Calculated properties

r2SCAN+rVV10 gives CdMoTeO6 (space group P-421m) a volume of 13.8 Å³ per atom. In the lab, it shows a volume of 14.05 Å³/atom (diffraction).

HSE06 predicts that GdAg₂ (space group I4/mmm, No. 139) has a volume of 22.2 Å³ per atom. In experiments on it, the volume is 21.84 Å³/atom (diffraction).

OFR2 predicts that PrPt (space group Pnma, No. 62) has a volume of 23.9 Å³ per atom.

revTPSS predicts that calcite-type GaBO₃ has a volume of 8.7 Å³ per atom. When it is measured, the volume is 8.53 Å³/atom (100 K, diffraction).

r2SCAN-L gives CrB-type NiB a volume of 8.1 Å³ per atom. In the lab, it shows a volume of 8.02 Å³/atom (diffraction).

RPBE gives tetragonal spinel LiZnNbO4 (space group P4322) a volume of 11.8 Å³ per atom. Experiment gives it a volume of 11.07 Å³/atom (293 K, diffraction).

r²SCAN predicts that Cu3SbSe4 (space group I-42m) has a volume of 22.7 Å³ per atom. In experiments on it, the volume is 22.59 Å³/atom (diffraction).

BLYP gives Rb2CuVS4 (space group Fddd) a volume of 30.1 Å³ per atom. When it is measured, the volume is 26.55 Å³/atom (293 K, diffraction).